Computed values

PET-OMAD-S+D3(BJ) (machine-learned potential) predicts that beta-InSe has a volume of 28 Å³/atom.
MACE-MPA-0 (machine-learned potential) gives SnHg2Zn2S5 in Imm2 a lowest optical phonon at the zone centre (negative if imaginary) of 27.93 cm⁻¹.
r2SCAN+rVV10 predicts that AuCu3Sn4 in C2, no. 5 (-1% (001) biaxial strain) has a density of states within about 0.4 eV of the Fermi level of 0.314 states/eV per atom.
DFT (PBEsol) gives Ta3WC4 in R-3m, no. 166 (+1% [0001] uniaxial strain) a volume of 11 Å³/atom.
Experimentally, CdTe (F-43m) has a volume of 34.01 Å³/atom (diffraction). DFT (PBEsol) predicts that B1 CdTe (remark: doubtful) has a volume of 27 Å³/atom.
MACE-MPA-0+D3(BJ) (machine-learned potential) predicts that TiSiO4 in P2, no. 3 (-1% (001) biaxial strain) has a volume of 15 Å³/atom.
PBE+D3(BJ) predicts that CuGaO2 in P4mm, no. 99 has a lowest optical phonon at the zone centre (negative if imaginary) of 88.52 cm⁻¹.
DFT (PBE) predicts that Ni6GaSn in P-6m2 (+2.4% biaxial strain in the (0001) plane) has a volume of 13 Å³/atom.
revPBE gives ordered Ga0.4Al0.6P0.4As0.6 in R3m, no. 160 a volume of 23 Å³/atom.
PET-MAD-S 1.6 (machine-learned potential) predicts that Hf2Si3C5 in R3m, no. 160 has an energy of formation of -0.2 eV/atom.
r2SCAN meta-GGA predicts that HfVPtSe6 in P3m1, no. 156 (remark: doubtful: it includes the strain energy of another functional's geometry) has an energy of formation of -0.9 eV/atom.
In the lab, unstrained BaZr0.5Ti0.5O3 (alloy, Pm-3m) shows a band gap of 3.3 eV (diffuse reflectance). DFT-LDA gives ordered BaZr0.5Ti0.5O3 in P4/mmm, no. 123 (biaxially strained by -4.5% in the (001) plane, cell otherwise fixed) a computed band gap of 1.9 eV.
SevenNet-l3i5 (machine-learned potential) gives VWCN in Pmm2 a shear modulus (Hill average) of 177.0 GPa, a Young's modulus (Hill average) of 457.5 GPa, a Poisson's ratio (Hill average) of 0.292, a longitudinal speed of sound in a polycrystal of 7.352 km/s, a transverse speed of sound in a polycrystal of 3.983 km/s and an elastic Debye temperature of 620.4 K.
DFT (PBEsol) gives MgCdZn2O4 in P3m1 (remark: doubtful: it includes the strain energy of another functional's geometry) an energy of formation of -1.6 eV/atom.
Experimentally, NiSe (P63/mmc) has a = 3.66, c = 5.35 Å (NiAs type) and a density of 7.2 g/cm³ (hexagonal, 298 K). DFT-LDA predicts that hexagonal NiSe has a lattice constant a of 3.621 Å, a lattice constant c of 5.041 Å, a density of 7.988 g/cm³, a mean distance to the nearest neighbour of 2.441 Å, a shortest distance from Ni to its first shell of neighbours of 2.441 Å and a longest distance from Ni to its first shell of neighbours of 2.520 Å.
In experiments on unstrained TiO2 (rutile, P42/mnm), the smallest direct gap is 3.2 eV. DFT (PBE) predicts that rutile TiO2 in P42/mnm, no. 136 (-1.5% (001) biaxial strain) has a computed smallest direct gap of 1.807 eV.
PBE+D3(BJ) predicts that In2Se in I4/mmm, no. 139 (in the Ag2Se lattice) (remark: without LO-TO splitting) has a top optical phonon of 193 cm-1.
r2SCAN+D3(BJ) predicts that ZrSe3 in P21/m, no. 11 (+1% [010] uniaxial strain) has a longest distance from Se to its first shell of neighbours of 2.881 Å and a mean transverse strain of -0.236 %.
DFT (PBEsol) predicts that MgLaLuGe2 in Cmmm, no. 65 has a volume of 23 Å³/atom.
PET-OMat-S (machine-learned potential) predicts that MoNi2Cu in P-6m2 has an elastic constant C44 of 69.65 GPa, a Poisson's ratio (Hill average) of 0.382, a longitudinal speed of sound in a polycrystal of 5.127 km/s, a transverse speed of sound in a polycrystal of 2.238 km/s and an elastic Debye temperature of 324.7 K.
r2SCAN meta-GGA gives GaAl7P8 in Pm (+2% uniaxial strain along [010]) a longest distance from Ga to its first shell of neighbours of 2.385 Å and a mean transverse strain of -0.489 %.
revPBE gives PtNiGeSi in Pmn21, no. 31 a density of states within about 0.2 eV of the Fermi level of 0.265 states/eV per atom.
When unstrained BaZrS3 (distorted perovskite, Pnma) is measured, the band gap is 1.85 eV (ceramic, optical measurement). DFT (PBE) predicts that perovskite BaZrS3 in Pnma (+3% biaxial strain in the (010) plane, other dimensions held) has a computed band gap of 1.0 eV.
When GaP0.5As0.5 (alloy, F-43m) is measured, the smallest direct gap is 2.04 eV (polycrystal, 1e+17 carriers per cm³, 300 K, electroreflectance). DFT (PBE) gives CuPt-ordered GaP0.5As0.5 (+1.6% [0001] uniaxial strain) a computed smallest direct gap of 0.591 eV.